formula	symmetry	system	measured	method	remark	result
rhombohedral Al2MgGeO6	R3, #146	-	-	DFT-HSE06	-	calculated min. direct gap 6.44 eV
cubic Cd2GeS4	Fd-3m, #227	-	-	DFT-HSE06	-	calculated min. direct gap 0.71 eV
trigonal Fe4K2O7	P-31m, #162	-	optical gap = 1.44 eV (powder, UV-visible diffuse reflectance)	r2SCAN+U	-	calculated min. direct gap 2.42 eV
Tl3VO4	P213	-	-	DFT-HSE06	-	calculated min. direct gap 3.81 eV
orthorhombic AlAgS2	Cmmm, #65	-	AlAgS2 (I-42d): band gap = 3.13 eV (single crystal, room-temperature gap); AlAgS2 (chalcopyrite, I-42d): density = 3.94 g/cm³	DFT-HSE06	-	calculated min. direct gap 2.72 eV; D_calc 3.60 g/cc; decomposition energy (negative if stable) 40 meV atom⁻¹
Cs4Ag2Te3	C2/c	-	-	DFT-r2SCAN	-	calculated min. direct gap 2.43 eV
triclinic ThRaBr6	P-1, #2	-	-	DFT-HSE06	-	calculated min. direct gap 4.69 eV
orthorhombic CrLuF6	Imma, #74	-	-	r2SCAN+U	-	calculated min. direct gap 3.86 eV
monoclinic ZrInF7	P2_1, #4	-	-	DFT-PBE	-	calculated min. direct gap 5.41 eV
monoclinic CrNaH4	P2_1/c, #14	-	-	DFT-HSE06	-	calculated min. direct gap 2.56 eV
orthorhombic MnFeO4H2	Fdd2, #43	-	-	DFT-r2SCAN	-	calculated min. direct gap 0.69 eV
vacancy-ordered double perovskite HfRb2Cl6	-	-	-	DFT-HSE06	-	calculated min. direct gap 5.49 eV
Sr2OTe	P3121	-	-	DFT-HSE06	-	calculated min. direct gap 3.30 eV; D_calc 4.24 g/cc; decomposition energy (negative if stable) 75 meV atom⁻¹
Ni3O4	Cmmm	-	-	r2SCAN+U	-	calculated min. direct gap 1.43 eV
orthorhombic SiTe2	C222, #21	-	-	DFT-HSE06	-	calculated min. direct gap 1.37 eV
rhombohedral MgCuI3	R-3m, #166	-	-	DFT-HSE06	-	calculated min. direct gap 3.29 eV
TlLu2AsSe2	R-3m	-	-	DFT-HSE06	-	calculated min. direct gap 1.92 eV
hexagonal ErCl3	P6_3/m, #176	-	-	DFT-HSE06	4f levels left out	calculated min. direct gap 5.11 eV
TlPdBr3	Cmcm	-	-	r2SCAN+rVV10	-	calculated min. direct gap 0.84 eV
rhombohedral IrTe6Br3	R-3c, #167	-	-	DFT-HSE06	-	calculated min. direct gap 1.91 eV
rhombohedral LuBS3	R-3c, #167	spin polarisation off	-	DFT-r2SCAN	-	calculated min. direct gap 2.87 eV
Sr2VSeS4	P-1	-	-	DFT-HSE06	-	calculated min. direct gap 2.05 eV
hollandite TiO2	I4/m	-	density = 3.46 g/cm³ (hollandite TiO2(H)); TiO2 (anatase, I41/amd): smallest direct gap = 3.5 eV	r2SCANh	-	calculated min. direct gap 3.97 eV; D_calc 3.48 g/cc; decomposition energy (negative if stable) 68 meV atom⁻¹
tetragonal BeNaP	P4/nmm, #129	-	-	r2SCAN+rVV10	-	calculated min. direct gap 1.99 eV